First-principles data

## thortveitite-type Sc2Ge2O7 [C2/m], Be substituting for Ge, 1 in 6
HSE06 results
computed max. energy gap near EF: 3.520 eV
computed energy separation between the highest filled and lowest empty states: 2.105 eV
net magnetic moment of the simulation cell (spin only): 2 μB
maximum local spin moment: 0.599 μB

## copper zirconium sulfide Cu2ZrS3, 2D sheet
HSE06 results
computed max. energy gap near EF: 1.522 eV
computed energy separation between the highest filled and lowest empty states: 1.522 eV

## tetragonal ordered Cd0.25Zn0.75Te [P-4m2, tetragonal], neutral interstitial H atom (H_i), 32-atom cell
PBEsol results
computed max. energy gap near EF: 0.704 eV
computed energy separation between the highest filled and lowest empty states: 0.000 eV

## monoclinic ordered GaP0.25As0.75 [Pm, monoclinic], neutral As-on-P antisite defect (As_P) (site 2 of 2), 32-atom cell
GW (G0W0@PBEsol) results
computed max. energy gap near EF: 1.591 eV
computed energy separation between the highest filled and lowest empty states: 1.591 eV
experiment: GaP0.25As0.75 (alloy, F-43m): band gap = 1.72 eV (film, photoluminescence)